DFT results

Q: What does HSE06 give for LiBe2(BO3)F2 in C2?
A: The calculated smallest valence-to-conduction band separation at the same k-point is 8.14 eV.

Q: What does r²SCAN give for LaTa8N in P4/nmm?
A: The ρ_calc is 14.01 g/cm^3, the atomization energy per atom is 7.50 eV/atom and the electronic density of states at the Fermi level N(EF) is 0.97 per eV per atom.

Task: estimate the r²SCAN result for Ca2VWO6 in P21/c.
Answer: ρ_calc 5.92 g/cm^3, energy relative to competing phases -17 meV per atom and atomization energy per atom 6.29 eV/atom

Q: What does r²SCAN give for MnCoGa2 in I4/mmm?
A: The cell volume per atom is 13.2 Å3/atom.
In experiments on MnCoGa2 (Fm-3m), the volume is 12.47 Å³/atom (diffraction).

Q: What does PBE give for Cs3KAu4 in Pm-3m?
A: The net magnetic moment μ is 0.00 μB per atom.

Q: What does r²SCAN give for ScTi6Ge in P-6m2?
A: The net magnetic moment μ is 0.01 μB per atom.

Task: estimate the HSE06 result for RbSnBr3 in Cmcm.
Answer: calculated Eg 2.64 eV

Task: estimate the r²SCAN result for CsLi2YO3 in P63mc.
Answer: ρ_calc 4.62 g/cm^3, energy relative to competing phases 115 meV per atom and atomization energy per atom 4.74 eV/atom

Task: estimate the r²SCAN linear response, mean field result for Fe3Ni in R-3m (transition: Curie).
Answer: mean-field TC from linear-response exchange parameters 2266 K

Q: What does a learned potential, on a structure that the potential relaxed and DFT didn't give for Na2BeSiO4 in P42/mcm?
A: The mean atomic volume of the structure optimised with a machine-learned potential and not with DFT is 9.34 Å3/atom, the MLIP formation energy (MLIP-relaxed structure, no DFT relaxation) is -2.644 eV/atom and the ML-potential decomposition energy (negative if stable, structure relaxed by the potential and not by DFT) is 166 meV per atom.
As measured, Na2BeSiO4 (Pca21) has a volume of 10.51 Å³/atom (diffraction).

Task: estimate the r²SCAN+rVV10 result for Ni2Se3S in R-3.
Answer: shear modulus G 59.1 GPa and tensile modulus 144 GPa

Task: estimate the r²SCAN result for MgAl2TiO6 in R3.
Answer: E_form -3.23 eV/atom

Task: estimate the r²SCAN+rVV10 result for TlMo3S3 in P63/m.
Answer: ρ_calc 6.80 g/cm^3, energy relative to competing phases -25 meV per atom and atomization energy per atom 4.90 eV/atom

Q: What does r²SCAN give for Mg3Ru8Sn5 in Pm-3m?
A: The E_form is -0.14 eV/atom.

Task: estimate the r²SCAN+rVV10 result for AgCl2 in P21/c.
Answer: ρ_calc 4.25 g/cm^3, energy relative to competing phases 4 meV per atom, atomization energy per atom 2.50 eV/atom and electronic density of states at the Fermi level N(EF) 0.44 per eV per atom

Q: What does PBE give for MnPtZn2 in Fm-3m?
A: The net magnetic moment μ is 0.92 μB per atom.

Q: What does r²SCAN give for KCo2O4 in P21/m?
A: The max. atomic moment is 0.41 μB, the saturation magnetisation μ_0M_s is 0.14 T, the spin polarization ratio at the Fermi energy (absolute value) is 100 % and the energy of the lowest non-ferromagnetic order relative to the ferromagnetic state is 7 meV per magnetic atom.

Q: What does HSE06 give for Ti5Sn2S12 in C2/m?
A: The calculated Eg is 0.00 eV.

Task: estimate the r²SCAN+U result for Rb2FeCl4 in I4/mmm.
Answer: max. atomic moment 3.59 μB, saturation magnetisation μ_0M_s 0.00 T and energy of the lowest non-ferromagnetic order relative to the ferromagnetic state -40 meV per magnetic atom

Task: estimate the PBEsol result for Ti2H3 in P-4m2.
Answer: E_form -0.52 eV/atom
Experiment gives TiH1.5 (alloy, Fm-3m) a formation enthalpy of -98.39 kJ/mol, or -0.4079 eV/atom (reaction calorimetry with H2 gas at 323 K).

Task: estimate the HSE06 result for TlAgS in Pnma.
Answer: calculated Eg 1.40 eV

Task: estimate the PBE result for TaMn2 in Fd-3m (no spin).
Answer: ρ_calc 12.28 g/cm^3, atomization energy per atom 5.51 eV/atom and electronic density of states at the Fermi level N(EF) 1.76 per eV per atom

Q: What does r²SCAN give for ZrSnCl6 in P-31c?
A: The net magnetic moment μ is 0.00 μB per atom.

Q: What does r²SCAN give for SrP4O11 in P1?
A: The calculated smallest valence-to-conduction band separation at the same k-point is 5.68 eV.

Task: estimate the r²SCAN+U result for NaCa2Fe2O5 in C2.
Answer: net magnetic moment μ 0.00 μB per atom

Task: estimate the r²SCAN, an upper bound result for BaNiF4 in Cmc21.
Answer: ferroelectric double-well depth 7.1 meV per atom and polarisation reversal barrier 7.1 meV per atom

Q: What does r²SCAN+D4 give for IF3 in Pnma?
A: The ρ_calc is 4.29 g/cm^3 and the energy relative to competing phases is 122 meV per atom.

Task: estimate the HSEsol result for CdTe.
Answer: calculated Eg 1.49 eV
In the lab, it shows a band gap of 1.5 eV (zinc blende).

Q: What does r²SCAN give for Fe11Co3Rh2 in Pm-3m?
A: The net magnetic moment μ is 2.37 μB per atom.

Q: What does r²SCAN give for KIr2As2 in I4/mmm?
A: The shear modulus G is 36 GPa and the tensile modulus is 90 GPa.

Q: What does GW (G0W0@r²SCAN) give for perovskite KMgF3 in Pm-3m (start: r²SCAN)?
A: The calculated Eg is 12.42 eV.

Q: What does r²SCAN give for Tl2O3 in Fdd2 (non-spin-polarized)?
A: The ρ_calc is 10.53 g/cm^3 and the atomization energy per atom is 3.23 eV/atom.
In experiments on Tl2O3 (Ia-3), the density is 9.65 g/cm³ (288 to 298 K, brown form) and the cohesive energy is 3.12 eV per atom (heats of formation).